Simulation summary

Task: estimate the DFT (LDA) result for a (110)-oriented film of indium antimonide (thickness ~14 Å, As replacing the outermost Sb atoms).
Answer: VBM depth below vacuum 4.77 eV

Q: What does HSE06@PBE give for the (11-20) surface of Cd2MgSeTe2 [P3m1] (9.1 Å slab)?
A: The VBM depth below vacuum is 6.00 eV.

Q: What does PBE+D3(BJ) give for a 2D form of WCu2S2Se2 [Fmm2] (layer count 2) (remark: doubtful)?
A: The VBM depth below vacuum is 5.56 eV.

Task: estimate the WC result for the (001) surface of zirconium titanate [P2/c] (10.2 Å slab).
Answer: VBM depth below vacuum 5.85 eV

Task: estimate the HSE06@PBE result for the (11-20) surface of HfSiC2 [R3m] (8.3 Å film).
Answer: VBM depth below vacuum 4.16 eV

Task: estimate the revPBE result for the (11-20) surface of CdZnSeTe [P3m1] (8.5 Å film).
Answer: VBM depth below vacuum 5.34 eV

Task: estimate the PBE+D3(BJ) result for a 2D form of In2TeSe [R3m] (layer count 3) (remark: doubtful).
Answer: VBM depth below vacuum 4.83 eV

Q: What does PBE0@PBE give for the (11-20) surface of AlTlPAs [P3m1] (4.1 Å slab)?
A: The VBM depth below vacuum is 6.39 eV.

Q: What does DFT (LDA) give for the (100) surface of zirconium disulfide [Pca2_1] (6.4 Å slab)?
A: The VBM depth below vacuum is 4.66 eV.
Experimentally, ZrS2 (P-3m1) has an ionisation energy of 6.9 eV (single crystal, (001) face, photoemission threshold).

Task: estimate the DFT-HSE06 result for a 2D form of PbFI (in-plane strain εxx = εyy = +1.5%).
Answer: VBM depth below vacuum 7.28 eV

Task: estimate the HSE06@PBE result for the (100) surface of Al2InP3 [Cmc2_1] (17.9 Å slab).
Answer: VBM depth below vacuum 6.06 eV

Task: estimate the vdW-DF-C09 result for a 2D form of phosphorus (in-plane strain εxx = εyy = +0.8%).
Answer: VBM depth below vacuum 5.15 eV

Q: What does DFT-r2SCAN give for the (110) surface of zinc-blende aluminum phosphide [F-43m] (7.8 Å slab)?
A: The VBM depth below vacuum is 6.05 eV.

Q: What does DFT-HSE06 give for a sheet of Sn4SSe7 [Pm] (2 layers) (remark: doubtful)?
A: The VBM depth below vacuum is 6.54 eV.

Task: estimate the PBE+D3 result for the (0001) surface of tin dioxide [P3_221] (10.4 Å slab).
Answer: VBM depth below vacuum 7.23 eV
When SnO2 (rutile, P42/mnm) is measured, the ionisation energy is 8.5 eV.

Q: What does DFT-PBEsol give for a (0001)-oriented film of aluminum oxide (thickness ~9 Å, Ga replacing the outermost Al atoms)?
A: The VBM depth below vacuum is 6.42 eV.

Q: What does DFT-r2SCAN give for the (100) surface of Al5PAs4 [Imm2] (8.0 Å slab)?
A: The VBM depth below vacuum is 5.74 eV.

Task: estimate the SCAN result for the (110) surface of tiemannite (mercury selenide) (13.0 Å slab).
Answer: VBM depth below vacuum 5.46 eV
Measurements on HgSe (F-43m) find an ionisation energy of 5.8 eV (photoelectric threshold).

Task: estimate the optB86b-vdW result for the (10-10) surface of wurtzite zinc sulphide [P6_3mc] (9.8 Å slab).
Answer: VBM depth below vacuum 6.09 eV
In experiments on ZnS (phase not stated), the ionisation energy is 7.5 eV (photothreshold).

Task: estimate the HSE06@PBE result for the (100) surface of Ge2Si3 [C2/m] (d_slab = 17.1 Å, hydrogen termination).
Answer: VBM depth below vacuum 4.88 eV

Q: What does DFT (LDA) give for a 2D form of α-tin monoxide (layer count 2)?
A: The VBM depth below vacuum is 4.65 eV.
Experiment gives SnO (P4/nmm) an ionisation energy of 4.65 eV (film, p-type, measured in air, photoelectron spectroscopy in air).

Q: What does DFT (LDA) give for a 2D form of Ni2CdBr6 [C2/m] (layer count 2)?
A: The VBM depth below vacuum is 6.20 eV.

Q: What does PBE+D3 give for the (010) surface of SnSiO4 [Cmmm] (6.4 Å slab)?
A: The VBM depth below vacuum is 7.54 eV.

Q: What does DFT-PBEsol give for the (0001) surface of Mg2CaSb2 [P-3m1] (22.4 Å slab)?
A: The VBM depth below vacuum is 3.88 eV.